Computed values

compound  symmetry  system  experimental value  theory  remark  result
As4B5P  R3m  -  -  SCAN  -  mean electron effective mass 0.30 electron masses
Tc3Si2Te6  P-31c  -  -  HSEsol  doubtful: a missing or small moment may come from starting with too little spin, or none  calculated band gap 0.00 eV
Al4Zr2C5  R-3m  -0.75% biaxial strain in the (10-10) plane  unstrained Al4Zr2C5 (R3m): volume = 11.86 Å³/atom (diffraction)  DFT-r2SCAN  -  volume 11.9 Å³ per atom
silver gold gallium antimonide Ag7AuGa2Sb  Cm  -  -  DFT-r2SCAN  -  density of states within about 0.4 eV of the Fermi level 0.294 states/eV per atom